Calculations on Ta3S2 (space group I4/mmm, no. 139) with r2SCAN+rVV10 yield a unit-cell parameter a of 3.310 Å, a cell parameter along the c axis of 15.79 Å, a ρ of 11.65 g/cm^3 and a mean nearest-neighbour distance of 2.576 Å.
With HSE06, we obtain for ordered Pb2CdSe2.5Te0.5 (space group P-3m1, no. 164) ((0001)-plane biaxial strain: -0.75%) a unit-cell parameter a of 4.262 Å, a cell parameter along the c axis of 21.17 Å, a ρ of 7.857 g/cm^3, a mean nearest-neighbour distance of 3.002 Å, a shortest center-to-vertex distance in the Te coordination polyhedron of 3.024 Å and a longest Te–neighbour distance in the first coordination sphere of 3.024 Å.
With r²SCAN, we obtain for In2Al2SbAs3 (space group Cm) a unit-cell parameter a of 14.01 Å, a b lattice parameter of 4.254 Å, a cell parameter along the c axis of 7.367 Å, a ρ of 4.837 g/cm^3, a mean nearest-neighbour distance of 2.529 Å and an angle between the a and c axes of the conventional cell of 99.76 °.
With r²SCAN, we obtain for Ba3P2O8 (space group R-3m, no. 166) a unit-cell parameter a of 5.613 Å, a cell parameter along the c axis of 21.06 Å, a ρ of 5.219 g/cm^3 and a mean nearest-neighbour distance of 1.808 Å. When it is measured, a = 5.589, c = 20.961 Å (diffraction) and the density is 5.25 g/cm³.
Calculations on ordered HgS0.25Se0.5Te0.25 (space group Pmm2, no. 25) with r²SCAN yield a unit-cell parameter a of 4.392 Å, a b lattice parameter of 8.799 Å, a cell parameter along the c axis of 6.204 Å, a ρ of 7.756 g/cm^3, a mean nearest-neighbour distance of 2.645 Å and a mean Hg–neighbor distance (4 nearest neighbors) of 2.694 Å.
With r²SCAN, we obtain for BiInMg2 (space group P4/mmm, no. 123) a unit-cell parameter a of 4.837 Å, a cell parameter along the c axis of 4.259 Å, a ρ of 6.206 g/cm^3, a mean nearest-neighbour distance of 3.222 Å and a mean Mg–neighbor distance (12 nearest neighbors) of 3.288 Å.
Calculations on Al2GaN3 (space group P-3m1, no. 164) (+2% [11-20] uniaxial strain) with r²SCAN yield a unit-cell parameter a of 2.902 Å, a cell parameter along the c axis of 7.098 Å, a ρ of 5.252 g/cm^3, a mean nearest-neighbour distance of 2.021 Å, a shortest center-to-vertex distance in the Ga coordination polyhedron of 2.067 Å and a longest Ga–neighbour distance in the first coordination sphere of 2.111 Å.
Calculations on anatase-type ZrO2 (space group I41/amd) (+2.4% biaxial strain in the (110) plane) with r²SCAN yield a unit-cell parameter a of 4.003 Å, a cell parameter along the c axis of 10.97 Å, a ρ of 4.665 g/cm^3, a mean nearest-neighbour distance of 2.079 Å, a shortest center-to-vertex distance in the O coordination polyhedron of 2.079 Å and a longest O–neighbour distance in the first coordination sphere of 2.180 Å. In experiments on unstrained ZrO2 (phase not stated), the density is 6.1 g/cm³ (structural zirconia ceramic).
Calculations on LiCsTeCl6 (space group P312, no. 149) (at 8 gigapascals) with r²SCAN yield a unit-cell parameter a of 6.449 Å, a cell parameter along the c axis of 6.151 Å, a ρ of 3.599 g/cm^3, a mean nearest-neighbour distance of 2.500 Å, a shortest center-to-vertex distance in the Cs coordination polyhedron of 3.116 Å and a longest Cs–neighbour distance in the first coordination sphere of 3.116 Å.
Calculations on AuMoZr2 (space group Fm-3m, no. 225) with r²SCAN yield a unit-cell parameter a of 6.731 Å, a ρ of 10.35 g/cm^3, a mean nearest-neighbour distance of 2.915 Å, a shortest center-to-vertex distance in the Au coordination polyhedron of 2.915 Å and a longest Au–neighbour distance in the first coordination sphere of 2.915 Å.
With r²SCAN, we obtain for MoW4Nb (space group C2/m, no. 12) (-3% [010] uniaxial strain) a unit-cell parameter a of 9.668 Å, a b lattice parameter of 4.373 Å, a cell parameter along the c axis of 5.561 Å, a ρ of 16.00 g/cm^3, a mean nearest-neighbour distance of 2.705 Å and a shortest center-to-vertex distance in the Nb coordination polyhedron of 2.721 Å.
With rVV10, we obtain for ordered Hf0.5Ti0.5SeTe (space group P2/m, no. 10) a unit-cell parameter a of 6.545 Å, a b lattice parameter of 3.774 Å, a cell parameter along the c axis of 6.595 Å, a ρ of 6.527 g/cm^3, a mean nearest-neighbour distance of 2.700 Å and an angle between the a and c axes of the conventional cell of 92.85 °.
Calculations on Nb4Ta3 (space group I4/mmm, no. 139) ((001)-plane biaxial strain: -0.8%) with r²SCAN yield a unit-cell parameter a of 3.281 Å, a cell parameter along the c axis of 23.32 Å, a ρ of 12.10 g/cm^3, a mean nearest-neighbour distance of 2.853 Å, a shortest center-to-vertex distance in the Ta coordination polyhedron of 2.856 Å and a longest Ta–neighbour distance in the first coordination sphere of 2.861 Å.
With PBEsol, we obtain for InAgPdPt (space group Cmm2, no. 35) a unit-cell parameter a of 4.242 Å, a b lattice parameter of 4.251 Å, a cell parameter along the c axis of 7.253 Å, a ρ of 13.31 g/cm^3, a mean nearest-neighbour distance of 2.775 Å and a mean In–neighbor distance (12 nearest neighbors) of 2.849 Å.
Calculations on SnS2 (space group R-3m, no. 166) (+1.5% [1-100] uniaxial strain) with r2SCAN+D3(BJ) yield a unit-cell parameter a of 3.697 Å, a cell parameter along the c axis of 53.36 Å, a ρ of 4.365 g/cm^3, a mean nearest-neighbour distance of 2.567 Å, a shortest center-to-vertex distance in the S coordination polyhedron of 2.567 Å and a longest S–neighbour distance in the first coordination sphere of 2.591 Å. When unstrained SnS2 (berndtite, P-3m1) is measured, the density is 4.5 g/cm³ (synthetic). When unstrained SnS2 (rhombohedral R-3m) is measured, a = 3.64, c = 53 Å.
Calculations on ordered Cs1.5K0.5S (space group P-4m2, no. 115) with r²SCAN yield a unit-cell parameter a of 5.667 Å, a cell parameter along the c axis of 8.007 Å, a ρ of 3.241 g/cm^3 and a mean nearest-neighbour distance of 3.453 Å.